Simulation summary

SevenNet-l3i5 (machine-learned potential) run on TiZrHf2O8 (Pmm2) finished: atomic volume = 11.2 A^3/atom
rigid-ion Morse (force field) run on rutile TiO2 (P42/mnm) finished: modulus of rigidity (Hill average) = 131.7 GPa, aggregate Young's modulus Y (VRH) = 330.9 GPa, second-order elastic constant C11 = 348.0 GPa, second-order elastic constant C12 = 160.3 GPa, second-order elastic constant C13 = 144.8 GPa, second-order elastic constant C33 = 456.6 GPa [lab value: shear modulus = 109.48 GPa (rutile, single crystal, 298 K, Hill average from single-crystal constants, Brillouin scattering), Young's modulus = 293 GPa (rutile), C11 = 268 GPa (single crystal, 300 K), C12 = 177 GPa (rutile, 298 K), C13 = 149 GPa (rutile, single crystal, 293 K), C33 = 484 GPa (rutile, single crystal, 298 K, adiabatic)]
PET-OMAD-S (machine-learned potential) run on SiO2 (P6222), at 6 GPa finished: relative enthalpy ΔH vs. the I4/mmm polymorph = -138.7 meV/atom
PBE+U run on Fe4Bi3LaO12 (Pm) finished: atomic volume = 12.4 A^3/atom
PBE run on Hf2GeSiO8 (I-4) finished: E_f = -2.84 eV per atom
PBE run on lead nickel tungstate (I4/m) finished: maximum spin magnetic moment on a single atom = 1.604 Bohr magnetons
B3LYP run on TaScBa2O6 (Pmm2), -3% biaxial strain in the (010) plane finished: calculated lowest direct bandgap = 2.857 eV [lab value: unstrained TaScBa2O6 (Fm-3m): band gap = 4.66 eV (powder, diffuse reflectance)]
PET-OMat-S (machine-learned potential) run on GaN, sheet finished: lowest Γ-point phonon frequency excluding acoustic modes (imaginary reported as negative) = 281.7 cm⁻¹